First-principles data

Calculations on SnBi2MgO6 (Cm, monoclinic) (at 7.5 gigapascals) with PET-MAD-S 1.6 (machine-learned potential) yield a volume of 13 Å³ per atom. With DFT (PBE), we obtain for V3HfO8 (Cmmm, orthorhombic) a volume of 11 Å³ per atom. Calculations on Cs4BiTaCl12 (R-3m) (+0.5% biaxial strain in the (0001) plane) with DFT (PBE) yield a volume of 38 Å³ per atom. Calculations on W2CoMnO8 (P2, monoclinic) (under uniaxial strain of -2.25% in the [001] direction) with CHGNet 0.3.0 (machine-learned potential) yield a volume of 12 Å³ per atom. Calculations on Re2BiCsO8 (P-3m1, trigonal) (+3% equibiaxial strain in (0001)) with DFT (PBEsol) yield a volume of 22 Å³ per atom. With PET-OMat-S (machine-learned potential), we obtain for MnCoPd2 (Pmmm) a volume of 14 Å³ per atom. With PET-OMAD-S+D3(BJ) (machine-learned potential), we obtain for Ti2Sn3S5Se5 (P3m1) (+3% biaxial strain in the (0001) plane) a volume of 22 Å³ per atom. With DFT (PBE), we obtain for fcc elemental iron (remark: not the ground state) a volume of 11 Å³ per atom. Experiment gives it a volume of 11.89 Å³/atom (diffraction). With r²SCAN+D3(BJ), we obtain for PHF2 (P212121) (-2.25% biaxial strain in the (001) plane) a volume of 12 Å³ per atom. Calculations on AgAuPt2 (C2/m, monoclinic) with EAM (force field) yield a volume of 16 Å³ per atom. With MACE-MPA-0 (machine-learned potential), we obtain for orthorhombic chromium orthovanadate (Cmcm, orthorhombic) a volume of 12 Å³ per atom. Experimentally, it has a volume of 11.38 Å³/atom (diffraction). With DFT (PBEsol), we obtain for CdZnO2 (P3m1) (-2% biaxial strain in the (0001) plane) a volume of 14 Å³ per atom.